Simulation summary

Ta3Nb3As3Sb2P in C2, at 2 GPa | DFT (r2SCAN) | lattice parameter a 4.977 Å | b lattice parameter 11.82 Å | unit cell dimension c 7.829 Å | density 10.02 g/cc | average nearest-neighbor distance ⟨d_NN⟩ 2.603 Å | shortest Nb–neighbor distance in the first coordination shell 2.588 Å
ScAl2Ga2N5 in R3m | DFT (r2SCAN) | lattice parameter a 3.190 Å | unit cell dimension c 39.42 Å | density 4.423 g/cc | average nearest-neighbor distance ⟨d_NN⟩ 1.932 Å
LaY2NC2 in P-3m1, +1% biaxial strain in the (0001) plane | DFT (r2SCAN) | lattice parameter a 3.645 Å | unit cell dimension c 9.044 Å | density 5.661 g/cc | average nearest-neighbor distance ⟨d_NN⟩ 2.563 Å | shortest Y–neighbor distance in the first coordination shell 2.512 Å | maximum first-shell bond length around yttrium 2.582 Å
NiMn in Pmmn | DFT (r2SCAN) | lattice parameter a 2.390 Å | b lattice parameter 3.528 Å | unit cell dimension c 4.911 Å | density 9.114 g/cc | average nearest-neighbor distance ⟨d_NN⟩ 2.390 Å | mean separation ⟨d⟩ between manganese and its 12 closest neighbors 2.444 Å
Ba2MgF6 in I4/mmm, +0.75% biaxial strain in the (001) plane | DFT (r2SCAN) | lattice parameter a 4.064 Å | unit cell dimension c 16.26 Å | density 5.108 g/cc | average nearest-neighbor distance ⟨d_NN⟩ 2.244 Å | shortest Ba–neighbor distance in the first coordination shell 2.596 Å | maximum first-shell bond length around barium 3.182 Å
Hf3Al2B4 in R32, +1.6% uniaxial strain along [1-100] | DFT (r2SCAN) | lattice parameter a 6.058 Å | unit cell dimension c 10.72 Å | density 9.342 g/cc | average nearest-neighbor distance ⟨d_NN⟩ 2.106 Å | shortest B–neighbor distance in the first coordination shell 1.786 Å | maximum first-shell bond length around boron 1.798 Å
Sc2RuIn in P4/mmm, at 1 GPa | DFT (r2SCAN) | lattice parameter a 3.272 Å | unit cell dimension c 7.163 Å | density 6.622 g/cc | average nearest-neighbor distance ⟨d_NN⟩ 2.850 Å | ⟨d_NN⟩ (Ru site, 8-fold coordination) 2.766 Å [measured: Sc2RuIn (P4/mmm) at ambient pressure: a = 3.303, c = 7.052 Å (293 K, diffraction)]
Ba6Sr2MgCa3 in Imm2, +0.75% uniaxial strain along [100] | DFT (r2SCAN) | lattice parameter a 6.690 Å | b lattice parameter 20.12 Å | unit cell dimension c 9.426 Å | density 2.994 g/cc | average nearest-neighbor distance ⟨d_NN⟩ 3.958 Å | shortest Mg–neighbor distance in the first coordination shell 3.812 Å
TaW2Mo2 in I4/mmm | DFT (r2SCAN) | lattice parameter a 3.180 Å | unit cell dimension c 15.99 Å | density 15.21 g/cc | average nearest-neighbor distance ⟨d_NN⟩ 2.739 Å
Pt3SeS3Te2 in P3m1, +1.2% biaxial strain in the (0001) plane | r²SCAN+D3(BJ) | lattice parameter a 3.803 Å | unit cell dimension c 14.72 Å | density 9.146 g/cc | average nearest-neighbor distance ⟨d_NN⟩ 2.522 Å | shortest Te–neighbor distance in the first coordination shell 2.618 Å | maximum first-shell bond length around tellurium 2.618 Å
AgAuSn in F-43m | DFT (r2SCAN) | lattice parameter a 6.448 Å | density 10.49 g/cc | average nearest-neighbor distance ⟨d_NN⟩ 2.792 Å | closest interatomic contact involving gold 2.792 Å
Pb5S2Se3 in I4/mmm, +3% biaxial strain in the (001) plane | hybrid DFT (HSE06) | lattice parameter a 4.441 Å | unit cell dimension c 30.23 Å | density 7.449 g/cc | average nearest-neighbor distance ⟨d_NN⟩ 2.990 Å | shortest Pb–neighbor distance in the first coordination shell 2.917 Å | maximum first-shell bond length around lead 3.140 Å